Computed values

We ran DFT-PBEsol on trigonal GaAlBP3 (#156) and found that its average electron effective mass is 0.39 m_e.
We ran DFT (LDA) on zinc-blende BN (uniaxially strained by +2.4% along [110], zero transverse strain) and found that its average electron effective mass is 0.39 m_e.
We ran DFT-PBE on rhombohedral K4ZnAsP (#160) and found that its average electron effective mass is 0.25 m_e.
We ran DFT-r2SCAN on rhombohedral MgGeO3 (#167) and found that its average electron effective mass is 0.35 m_e.
We ran DFT (LDA) on zinc-blende InP (F-43m) (+2% biaxial strain in the (111) plane, other dimensions held) (remark: doubtful: the gap is so narrow that the bands may be inverted) and found that its average electron effective mass is 0.02 m_e. As measured, unstrained InP (F-43m) has an electron mass of 0.079 m_e.
When rutile SnO2 ((001) biaxial strain, ε = +1.5%) is calculated with DFT-PBEsol, the average electron effective mass is 0.18 m_e. Experimentally, unstrained SnO2 (P42/mnm) has an electron mass of 0.3 m_e (density-of-states).
We ran DFT-r2SCAN on MgAl2O4 spinel and found that its average electron effective mass is 0.39 m_e.
We ran DFT-PBEsol on rock-salt CsH and found that its average electron effective mass is 0.43 m_e.